Calculated properties

AlGa$_{2}$P$_{3}$ [I$\bar{4}$m2, No. 119] | GGA-PBEsol | volume: 20.2 Å³/atom
GeSi$_{2}$O$_{6}$ [C2, No. 5], uniaxial [100] strain of +2.4%, laterally clamped | GGA-PBE (remark: doubtful) | reciprocal of the direction-averaged inverse hole effective mass: 3.266 mₑ
WAsBr, 2D sheet | r²SCAN (remark: doubtful) | EA: 5.13 eV
Co$_{2}$NbGe [Fm$\bar{3}$m, No. 225], under 8 GPa | DFT-LDA | electronic DOS in a window of about ±0.2 eV centered on the Fermi energy: 1.195 states/eV per atom | mean carrier speed at the Fermi energy: 1.733 10⁵ m/s | spin polarization near E$_{F}$: -50.67 % | maximum local spin moment: 0.619 Bohr magnetons
EuPbSeTe [R3m], -1.5% biaxial strain in the (0001) plane | SevenNet-0 (machine-learned potential) | volume: 32.4 Å³/atom
NbW$_{2}$HfC$_{4}$ [Pmm2, No. 25] | GGA-PBE | formation energy per atom: -0.13 eV per atom
ScGe$_{2}$InTe$_{5}$ [P3m1, No. 156], under 1 GPa | GGA-PBE | electronic DOS in a window of about ±0.2 eV centered on the Fermi energy: 0.417 states/eV per atom
ScNbO4 [P-4m2] | GW (G₀W₀@PBE) | theoretical min. direct gap: 3.327 eV [lab value: ScNbO4 (P2/c): optical gap 4.8 eV (from a fit with excitons, not a Tauc plot, at room temperature, by diffuse reflectance, on a powder)]